DFT results

When Fe₃NiZnB₄ (Imm2) is calculated with r2SCAN meta-GGA, the G is 129 GPa and the Young's modulus (Y) is 321 GPa.

When K₄PtTeSe₄ (Pmmm) is calculated with HSE06 hybrid DFT, the theoretical direct gap Eg^dir is 1.63 eV.

When BiBO3 (P6322) is calculated with r²SCAN+rVV10, the volume is 13.0 A^3/atom. Measurements on BiBO3 (P21/c) find a volume of 13.07 Å³/atom (diffraction).

We ran r²SCAN+rVV10 on KNaCl2 (R-3m) and found that its ρ is 2.15 g/cm³, its decomposition energy ΔEd (compound minus competing phases) is 18 meV per atom and its cohesive energy of the solid is 3.37 eV/atom. Measurements on Na0.5K0.5Cl (alloy, Fm-3m) find a density of 2.0368 g/cm³ (directly measured bulk density, includes Schottky defects).

We ran DFT (PBE) on vysotskite (PdS) (P42/m) and found that its net magnetic moment μ is 0.00 μ_B/atom.

When Li₂ZrBr₄Cl₂ (C2/m) is calculated with diffusion Monte Carlo on cohesion (with LDA's fixed nodes, against r²SCAN), the change in cohesive energy on going from DFT to diffusion QMC is 0.09 eV/atom.

When ThCr2Si2-type BaPd2As2 (I4/mmm) is calculated with r²SCAN+rVV10, the net magnetic moment μ is 0.00 μ_B/atom.

We ran r2SCAN meta-GGA on Ti₂TaN₃ (Immm) and found that its ρ is 8.92 g/cm³, its decomposition energy ΔEd (compound minus competing phases) is 89 meV per atom, its cohesive energy of the solid is 6.94 eV/atom and its DOS(EF) is 0.43 per eV per atom.